{"formula": "CmHfTa3C5", "sg": "R3m", "xc": "HSE", "computed bandgap energy [eV]": 0.00}
{"formula": "thallium lanthanum titanium oxide (Tl2La2Ti3O10)", "sg": "C2/m", "xc": "r²SCAN", "computed bandgap energy [eV]": 2.11}
{"formula": "CaY2ThTe6", "sg": "P21/m", "xc": "r2SCAN+rVV10", "computed bandgap energy [eV]": 1.38}
{"formula": "thallium zinc tin selenide (Tl2ZnSnSe4)", "sg": "P42/mcm", "xc": "HSE", "computed bandgap energy [eV]": 0.57}
{"formula": "ZnIBr", "sg": "Pna21", "xc": "HSEsol", "computed bandgap energy [eV]": 4.12}
{"formula": "indium gallium sulfide (In3GaS4)", "sg": "R3m", "xc": "r²SCAN", "computed bandgap energy [eV]": 1.48}
{"formula": "rubidium potassium scandium fluoride (Rb2KScF6)", "sg": "R3", "xc": "r²SCAN", "computed bandgap energy [eV]": 7.24}
{"formula": "lithium tin arsenide (LiSnAs)", "sg": "P63mc", "xc": "r²SCAN", "computed bandgap energy [eV]": 0.00}
{"formula": "CsCuHg2S3", "sg": "P42/mmc", "xc": "r²SCAN", "computed bandgap energy [eV]": 0.00}
{"formula": "sodium calcium gold oxide (NaCa2AuO4)", "sg": "P4/m", "xc": "r²SCAN", "computed bandgap energy [eV]": 2.25}
{"formula": "rubidium europium tantalum oxide (RbEu2Ta3O10)", "sg": "P4/mmm", "xc": "r²SCAN", "computed bandgap energy [eV]": 0.00}
{"formula": "lithium manganese fluoride (Li2MnF4)", "sg": "R3m", "xc": "GGA-PBE", "computed bandgap energy [eV]": 2.42}
{"formula": "B2AsN", "sg": "I-42d", "xc": "r²SCAN", "computed bandgap energy [eV]": 2.41}
{"formula": "Cs2Ni2As4O11", "sg": "P1", "xc": "HSE", "computed bandgap energy [eV]": 3.24}
{"formula": "ZrOsSi", "sg": "P-62m", "case": "no spin", "xc": "r²SCAN", "computed bandgap energy [eV]": 0.00, "measured": "ZrOsSi (Pnma): band gap 0 eV (a metal, no gap)"}
{"formula": "copper gold iodide (CuAuI4)", "sg": "P2/c", "case": "without spin polarization", "xc": "HSE", "computed bandgap energy [eV]": 0.58}
{"formula": "LiCoAlH5", "sg": "P4/nmm", "xc": "HSE", "computed bandgap energy [eV]": 0.66}
{"formula": "TlH5P2O8", "sg": "C2/c", "xc": "HSE", "computed bandgap energy [eV]": 6.74}
{"formula": "silver vanadium fluoride (AgVF7)", "sg": "Cccm", "xc": "r2SCAN+U", "computed bandgap energy [eV]": 0.65}
{"formula": "potassium calcium phosphide (KCaP)", "sg": "P-6m2", "xc": "HSEsol", "computed bandgap energy [eV]": 0.81}
{"formula": "magnesium nickel oxide (Mg2Ni3O8)", "sg": "C2/m", "case": "without spin polarization", "xc": "r²SCAN", "computed bandgap energy [eV]": 1.17}
{"formula": "Zn2P2S6 (zinc hexathiohypodiphosphate)", "sg": "C2/m", "xc": "HSE", "computed bandgap energy [eV]": 3.18, "measured": "optical gap 3.4 eV"}
{"formula": "Li4PdBr2", "sg": "R-3m", "xc": "HSE", "computed bandgap energy [eV]": 0.98}
{"formula": "rubidium thallium fluoride (RbTl2F7)", "sg": "I4/mmm", "xc": "HSE", "computed bandgap energy [eV]": 3.28}
{"formula": "Ge2Si2BiAs5", "sg": "P-3m1", "xc": "HSE", "computed bandgap energy [eV]": 0.17}
{"formula": "Tl2AgAuTe4", "sg": "I-4", "xc": "r²SCAN", "computed bandgap energy [eV]": 0.00}
{"formula": "KBBr4", "sg": "Pmn21", "xc": "GGA-PBE", "computed bandgap energy [eV]": 4.43}
{"formula": "thallium mercury chloride (Tl2HgCl4)", "sg": "P4/mmm", "xc": "DD-RSH-CAM with spin-orbit coupling", "computed bandgap energy [eV]": 3.59}
{"formula": "Co2CrBr6", "sg": "Pnnm", "xc": "r2SCAN+U", "computed bandgap energy [eV]": 1.24}
{"formula": "UTa5Ga4 intermetallic", "sg": "P4/m", "xc": "r²SCAN", "computed bandgap energy [eV]": 0.00}
{"formula": "ZnRb3P2H", "sg": "Cm", "xc": "DD-r2SCANH with spin-orbit coupling", "computed bandgap energy [eV]": 2.46}
{"formula": "cesium technetium telluride (CsTc3Te3)", "sg": "P63/m", "xc": "GGA-PBEsol", "computed bandgap energy [eV]": 0.00}